{"formula": "BaGdMo2N5", "sg": "P4/mmm", "xc": "r2SCAN", "formation energy [eV/atom]": -1.0}
{"formula": "Tl2SnO3", "sg": "Pnma", "xc": "the Wannier-Mott model (on r²SCAN's masses and permittivity)", "remark": "by the Wannier-Mott model", "calculated binding energy of the exciton that the optical gap counts [eV]": 0.10}
{"formula": "Sr2Ca2Bi2O", "sg": "I4/mmm, tetragonal", "xc": "HSE06", "formation energy [eV/atom]": -1.7}
{"formula": "Zn3InGaO6", "sg": "R3m, rhombohedral", "xc": "r2SCAN", "calculated band gap [eV]": 1.5, "experiment": "Zn3InGaO6 (amorphous): optical gap 2.95 eV (298 K, nominal target composition, film Zn content differs, Tauc plot)"}
{"formula": "La4Rh2Br3", "sg": "P-3m1, trigonal", "xc": "Boltzmann equation in r²SCAN+D4", "share of the lattice thermal conductivity that is tunnelling between modes at 300 K by the Boltzmann equation in r2SCAN [%]": 4.16, "mean width of the phonons, as a share of their frequency, in r2SCAN with dispersion forces at 300 K [%]": 2.0}
{"formula": "CsHgTl", "sg": "C2/m", "xc": "r2SCAN", "net magnetic moment [μB/atom]": 0.0}
{"formula": "magnesium silicide", "sg": "Fm-3m, cubic", "xc": "r²SCANh, of the electrons alone, at long wavelengths", "birefringence": 0.000, "refractive index": 3.479, "experiment": "refractive index 4 (at 550 nm, approximate value)"}
{"formula": "Heusler Co2TiSn", "sg": "Fm-3m, cubic", "xc": "r²SCAN+rVV10", "formation energy [eV/atom]": -0.4, "experiment": "formation enthalpy -154 kJ/mol (powder, 298 K, high-temperature direct synthesis calorimetry)"}
{"formula": "MgNi4O8", "sg": "R-3m, rhombohedral", "xc": "harmonic phonons in HSE06 (as a correction to r²SCAN's, with PBEsol+U's Born charges)", "root-mean-square displacement of O along one axis at 298 K by HSE06 [Å]": 0.068, "mean frequency of O's phonons by HSE06 [cm⁻¹]": 523}
{"formula": "delta-tungsten mononitride", "sg": "P-6m2, hexagonal", "case": "wavelength: 532, thickness: 10", "xc": "PBEsol, from the optical spectrum", "plasma energy of the free electrons [eV]": 8.51}
{"formula": "BiAl2S4", "sg": "P4/nnc", "xc": "HSE06", "complexity factor of the electrons in HSE06": 1.5, "electron mass in HSE06, in the lightest direction [mₑ]": 2.55, "electron mass in HSE06, in the heaviest direction [mₑ]": 3.06, "least vertical distance from the electrons' band to the next, near its edge, in HSE06 [eV]": 0.00, "assured complexity factor of the electrons in HSE06": 1.5, "assured density-of-states mass of the electrons in HSE06 [mₑ]": 3.79}
{"formula": "ordered ZnSe0.2S0.8", "sg": "I-4, tetragonal", "xc": "r²SCAN with independent particles and HSE06's gap, at long wavelengths", "long-wave birefringence by independent particles": 0.000, "long-wave refractive index by independent particles": 2.32}
{"formula": "RbF·H2O", "sg": "Pnma", "xc": "perturbation theory (r²SCAN)", "electronic permittivity, as AMSET was given it": 2.0}
{"formula": "Mg2MnWO6", "sg": "R3, rhombohedral", "xc": "r²SCAN+U with independent particles and r²SCAN+U's gap", "spread of the onset of absorption between polarisations [eV]": 0.08, "electronic permittivity by independent particles": 4.60, "absorption coefficient at 589 nm [per μm]": 0.00}
{"formula": "Li4Ni3Sn(PO4)4", "sg": "Pm, monoclinic", "xc": "r²SCAN+U", "calculated least direct gap [eV]": 2.35, "calculated band gap with spin-orbit coupling [eV]": 2.27}
{"formula": "nitrosyl fluoride", "sg": "P212121, orthorhombic", "xc": "BSE on r²SCAN", "linear dichroism of the O K edge [Mb]": 5.34, "depth of the O K edge's first peak under the conduction band by the Bethe-Salpeter equation [eV]": 7.6}
{"formula": "MnGa2O4", "sg": "Imma", "xc": "r2SCAN", "bulk modulus [GPa]": 194}
{"formula": "cobalt niobate", "sg": "Pbcn, orthorhombic", "xc": "Boltzmann equation in r²SCAN+U", "remark": "without scattering by spins", "ratio of the best direction's lattice thermal conductivity to the worst's at 300 K by the Boltzmann equation in r2SCAN+U": 1.43, "lattice thermal conductivity in r2SCAN+U at 300 K in the worst direction [W/(m K)]": 4.82, "mean lattice thermal conductivity at 300 K by the Boltzmann equation in r2SCAN+U [W/(m K)]": 5.53}
{"formula": "TaWB2", "sg": "Amm2, orthorhombic", "xc": "r2SCAN", "spin polarisation of the current, negative for the minority spin [%]": 0.00, "lowest plasma frequency of any direction [eV]": 5.58, "highest plasma frequency of any direction [eV]": 6.85, "resistivity times mean free path [10⁻¹⁶ Ω m²]": 9.3, "resistivity times mean free path, along the best axis [10⁻¹⁶ Ω m²]": 8.2, "resistivity times mean free path, along the worst axis [10⁻¹⁶ Ω m²]": 12.3}
{"formula": "Mg3V2O8", "sg": "Cmce", "xc": "derived from AMSET without the carriers' screening of phonons (r²SCAN's bands fitted to HSE06's, with spin-orbit coupling), and from the phonons' Boltzmann equation (r²SCAN)", "peak figure of merit with electrons at 900 K for the lattice scaled from 300 K": 0.019}
{"formula": "spinel magnesium chromite", "xc": "r²SCAN+U+rVV10", "density [g/cm³]": 4.43, "energy above competing phases [meV/atom]": -44, "experiment": "density 4.414 g/cm³ (magnesiochromite)"}
{"formula": "NaAcS2", "sg": "R-3m", "case": "temperature: 300", "xc": "Boltzmann equation in r²SCAN", "mean lattice thermal conductivity at 300 K by the Boltzmann equation in r2SCAN [W/(m K)]": 2.03, "lattice thermal conductivity in its worst direction at 300 K by the Boltzmann equation in r2SCAN [W/(m K)]": 1.14, "ratio of the best direction's lattice thermal conductivity to the worst's at 300 K by the Boltzmann equation in r2SCAN": 2.17, "mean width of the phonons, as a share of their frequency, in r2SCAN at 300 K [%]": 4.5, "share of the lattice thermal conductivity that is tunnelling between modes at 300 K by the Boltzmann equation in r2SCAN [%]": 4.04}
{"formula": "PbSnTeO6", "sg": "P-31c, trigonal", "xc": "r2SCAN", "bulk modulus [GPa]": 103}
{"formula": "diniobium carbide", "sg": "P-3m1, trigonal", "xc": "anisotropic Eliashberg theory in r²SCAN", "superconducting temperature by anisotropic Eliashberg theory in r2SCAN, with any correction for spin-orbit coupling [K]": 0.0}
{"formula": "(11-20)-oriented GaGeO3 surface", "sg": "P-31m, trigonal", "xc": "r2SCAN", "surface energy [J/m2]": 1.1}
{"formula": "(1 0 7)-oriented Ta3W2 surface", "sg": "I4/mmm, tetragonal", "xc": "r²SCAN+rVV10", "surface energy [J/m2]": 3.4}
{"formula": "Ag2HgSiSe3S", "sg": "Pmn21, orthorhombic", "xc": "DD-r²SCANH with spin-orbit coupling", "excess of the least direct gap over the band gap by DD-r2SCANH [eV]": 0.02}
{"formula": "CdSi2O5", "sg": "Pbam, orthorhombic", "case": "temperature: 300, mass of: Cd, mass: 40.1", "xc": "Boltzmann equation in the hybrid HSE06, with Cd's mass set to 40.1", "share of the lattice thermal conductivity that is tunnelling between modes at 300 K by the Boltzmann equation in HSE06, with one element's mass changed [%]": 8.81, "share of the heat-carrying phonons' scattering that is by four-phonon collisions at 300 K by the Boltzmann equation in HSE06, with one element's mass changed [%]": 7.6, "free path beyond which half of the heat is carried at 300 K by the Boltzmann equation in HSE06, with one element's mass changed [nm]": 43.1, "lattice thermal conductivity along a at 300 K by the Boltzmann equation in HSE06, with one element's mass changed [W/(m K)]": 7.59, "lattice thermal conductivity along b at 300 K by the Boltzmann equation in HSE06, with one element's mass changed [W/(m K)]": 12.86, "lattice thermal conductivity along c at 300 K by the Boltzmann equation in HSE06, with one element's mass changed [W/(m K)]": 9.55}
{"formula": "Ga4Bi3As", "sg": "I-42m, tetragonal", "xc": "r²SCAN+rVV10", "density [g/cm³]": 7.02, "cohesive energy [eV/atom]": 2.93, "states at Fermi level [per eV per atom]": 0.01}
{"formula": "Ba2PdZn", "sg": "R3m, rhombohedral", "xc": "rev-vdW-DF2", "density [g/cm³]": 5.06, "energy above competing phases [meV/atom]": -20, "states at Fermi level [per eV per atom]": 0.58}
{"formula": "Bi2Se2S", "sg": "Pnma, orthorhombic", "xc": "HSE06, on the structure from r²SCAN+rVV10", "electronic permittivity in HSE06": 13.53}
{"formula": "Fe3Co7", "sg": "C2/m, monoclinic", "xc": "r2SCAN", "net magnetic moment [μB/atom]": 2.2}